Computed values

We ran r2SCAN+rVV10 on Nb<sub>2</sub>Te<sub>3</sub> (C2/m) and found that its shear modulus is 33 GPa and its Young's modulus is 83 GPa. We ran the study of adsorption in BEEF-vdW (on RPBE's structures) on the (100) surface of B20 CoSi (P213) and found that its spread of the adsorption energy of H over BEEF-vdW's ensemble is 0.09 eV, its spread of the adsorption energy of CO over BEEF-vdW's ensemble is 0.13 eV and its spread of the adsorption energy of H less that of CO over BEEF-vdW's ensemble is 0.07 eV. When CuCdAlTe3 (I-42d) is calculated with the study of doping limits (r2SCAN, against HSE06's band edges), the p-type doping limit above the valence-band top is 0.22 eV and the n-type doping limit below the conduction-band bottom is 0.888 eV. We ran DFT-HSE06 on RuHg<sub>7</sub>As<sub>8</sub>P<sub>8</sub> (P1) and found that its calculated band gap is 0.00 eV. When the (001) facet of MgIrSi (Pnma) is calculated with DFT-r2SCAN, the work function is 3.80 eV. When the (131) surface of MgHf5N6 (C2/m) is calculated with the study of adsorption in HSE06+D4 (starting from r2SCAN's structures), the adsorption energy of H by HSE06+D4 is -0.68 eV, the adsorption energy of S by HSE06+D4 is -2.08 eV and the adsorption energy of H less that of S by HSE06+D4 is 1.40 eV. We ran DFT-r2SCAN on Mn<sub>3</sub>Ni (P-4m2) and found that its density is 7.09 g/cm³, its energy above competing phases is 33 meV/atom, its cohesive energy is 3.70 eV/atom and its states at Fermi level is 0.69 per eV per atom. When Cu<sub>16</sub>Cd<sub>7</sub>SnSi<sub>8</sub>S<sub>32</sub> (Cm) is calculated with DFT-HSE06, the volume is 19.6 Å³ per atom. We ran r2SCAN+rVV10 on Bi<sub>16</sub>Ge<sub>16</sub>RuTe<sub>47</sub> (P1) and found that its shear modulus is 12 GPa and its Young's modulus is 30 GPa. When the (0001) facet of NaRhTe<sub>2</sub> (P-3m1) is calculated with DFT-r2SCAN, the adsorption energy of whole H2O in r2SCAN is -0.75 eV. When NaIn3As2Se2 (P-4m2) is calculated with r2SCAN+rVV10, the shear modulus is 12 GPa and the Young's modulus is 33 GPa. We ran the spin-polarised Bethe-Salpeter equation (on G0W0's levels from HSE06) on wolframite NiWO<sub>4</sub> and found that its energy of the lowest d-d exciton by the Bethe-Salpeter equation is 0.79 eV. We ran DFT-r2SCAN on FeCo<sub>6</sub>Al<sub>3</sub> (P2<sub>1</sub>/m) and found that its bulk modulus is 195 GPa. When the (010) facet of Sc<sub>16</sub>Mo<sub>7</sub>SeO<sub>48</sub> (Fmmm) is calculated with DFT-r2SCAN, the surface energy is 0.94 J/m². We ran DFT-r2SCAN on HfPtZn (Cmcm) and found that its net moment is 0.00 μB per atom. We ran DFT-r2SCAN on the (110) facet of ZrWMo (Imma) and found that its surface energy is 3.04 J/m². We ran DFT-r2SCAN on GdPtSn (P-62m) and found that its volume is 22.0 Å³ per atom. We ran DFT-r2SCAN on the (110) facet of Ru<sub>4</sub>Al<sub>3</sub>B<sub>2</sub> (P4/mmm) (remark: on (110), O next to Al, H to Ru) and found that its barrier to splitting adsorbed H2O in r2SCAN is 0.40 eV, its transition-state energy for splitting H2O in r2SCAN is -0.3 eV and its energy of H2O's fragments side by side in r2SCAN is -1.49 eV. When the (001) facet of CaNi<sub>2</sub>Ge<sub>2</sub> (I4/mmm) (ISPIN = 1) is calculated with r2SCAN+rVV10, the surface energy is 1.38 J/m². We ran r2SCAN+U on IrVO<sub>5</sub> (C2/c) and found that its energy of formation is -1.54 eV per atom. We ran r2SCAN+rVV10 on Ag<sub>2</sub>CdSiSeS<sub>3</sub> (Pmn2<sub>1</sub>) and found that its mean surface energy of the equilibrium shape is 0.46 J/m² and its flatness of the equilibrium shape is 1.367. We ran DFT-HSE06 on Zr<sub>3</sub>N<sub>4</sub> (Pnma) and found that its calculated least direct gap is 1.99 eV and its calculated band gap with spin-orbit coupling is 1.97 eV. In experiments on Zr3N4 (Pnma), the band gap is 1.8 eV (optical absorption). In experiments on Zr3N4 (cubic Th3P4 type, I-43d), the band gap is 1.6 eV (direct; spectroscopy combined with theory, soft X-ray spectroscopy). When MoSb<sub>7</sub>As<sub>24</sub>Te<sub>48</sub> (Cm) is calculated with r2SCAN+rVV10, the energy of formation is -0.01 eV per atom. When the (0001) facet of Sb<sub>3</sub>TeI<sub>4</sub>Cl<sub>3</sub> (P3m1) is calculated with r2SCAN+rVV10 (remark: from the mean of two unlike faces), the semilocal electron affinity is 4.28 eV and the semilocal ionisation energy is 6.11 eV. When UWC2 (Pnma) is calculated with r2SCAN+rVV10, the bulk modulus is 266 GPa. We ran HSE06+D3 on Bi<sub>2</sub>Te<sub>3</sub> (Pnma) and found that its calculated least direct gap is 0.82 eV, its calculated band gap with spin-orbit coupling is 0.24 eV, its density is 8.31 g/cm³ and its energy above competing phases is 46 meV/atom. Experimentally, Bi2Te3 (R-3m) has a smallest direct gap of 0.18 eV and a band gap of 0.15 eV (0 K). Experimentally, Bi2Te3 (tetradymite, R-3m) has a density of 7.73 g/cm³. We ran r2SCAN+rVV10 on the (010) facet of wurtz-stannite Li<sub>2</sub>CdGeO<sub>4</sub> and found that its semilocal electron affinity is 3.54 eV and its semilocal ionisation energy is 6.59 eV. When L10 MnPt is calculated with DFT-r2SCAN, the energy of the cheapest swap of two unlike atoms is 1.86 eV. We ran RPBE on the (100) facet of gamma-Co<sub>2</sub>SiO<sub>4</sub> and found that its adsorption energy of H by RPBE is -0.25 eV, its adsorption energy of OOH by RPBE is 3.299 eV and its adsorption energy of H less that of OOH by RPBE is -3.55 eV. We ran r2SCAN+U on FePO<sub>4</sub> (Pbca) and found that its density is 2.63 g/cm³ and its energy above competing phases is 30 meV/atom. When it is measured, the density is 2.663 g/cm³ (ζ, crystal structure). We ran r2SCAN+rVV10 on the (100) facet of Cu<sub>2</sub>CdSnSe<sub>2</sub>S<sub>2</sub> (C2) and found that its surface energy is 0.44 J/m². We ran DFT-r2SCAN on Lu<sub>16</sub>Bi<sub>15</sub>AuO<sub>48</sub> (P1) and found that its volume is 15.2 Å³ per atom.